Computed values

- ZnBe$_2$Te$_3$ (Imm2): HSE calculated lowest direct bandgap 2.91 eV
- Mo$_5$GeB$_2$ (I4/mcm): r²SCAN atomic volume 13 Å³/atom
- erbium monosilicide (Pnma): r²SCAN formation energy from the elements -0.9 eV/atom
- Ge$_7$Si (P6$_3$mc): r2SCANh atomic volume 22 Å³/atom
- Pt$_5$HgZn$_4$ (P4/mmm): phonons alone in r2SCAN, at 300 K r2SCAN electron mean free path at 300 K 29.8 nm
- NdPO4 (I41/amd): r2SCAN+rVV10 bulk modulus B$_0$ 144 GPa [expt.: NdPO4 (P21/c): bulk modulus = 127 GPa (polycrystal)]
- CuMg$_3$O$_4$ (I4$_1$/acd): r2SCAN+U+rVV10 elastic shear modulus 108 GPa, E-modulus 268 GPa
- CoMn$_3$N$_4$ (Cmmm): r²SCAN largest site-resolved magnetic moment 3.19 μB, volume magnetization μ$_{0M}$ 0.00 T, magnitude of the spin polarization at the Fermi level 0.00 %, energy change from FM to the most stable non-FM ordering -57.8 meV per magnetic atom
- Mg$_5$ZnSb$_4$ (Pm): strained cells' stresses (r2SCAN) longitudinal modulus used as AMSET input 73 GPa
- MgAl$_3$GeN$_5$ (P2$_1$): GGA-PBEsol calculated lowest direct bandgap 3.44 eV
- La6RhO12 (R-3): r²SCAN formation energy from the elements -3.1 eV/atom
- YRh3O6 (C2/m): r²SCAN magnetic moment 0.0 Bohr magnetons per atom
- Ti3Ni2Sn3 (P3m1): r2SCAN+rVV10 bulk modulus B$_0$ 119 GPa
- GaBP$_2$ (P$\bar{4}$m2): r²SCAN calculated lowest direct bandgap 0.99 eV
- Dy$_3$O$_4$F (R$\bar{3}$m): r²SCAN (remark: 4f moments left out) magnetic moment 0.0 Bohr magnetons per atom
- SrAs$_2$ (P2$_1$/c): r2SCAN+rVV10 formation energy from the elements -0.9 eV/atom